First-principles data

When samarium(III) telluride (Pnma, no. 62) is calculated with r2SCAN+rVV10 (remark: 4f levels left out), the theoretical bandgap is 0.1 eV. In the lab, it shows a band gap of 0.7 eV.
When RhCuIn$_{2}$ intermetallic (P4/mmm, no. 123) is calculated with DFT-r2SCAN, the theoretical bandgap is 0.0 eV.
When Mg4CoO5 (P-1) is calculated with DFT-HSE06, the theoretical bandgap is 4.5 eV.
When Ba$_{3}$NBr$_{3}$ (C2/m, no. 12) is calculated with DFT-HSE06, the theoretical bandgap is 2.5 eV.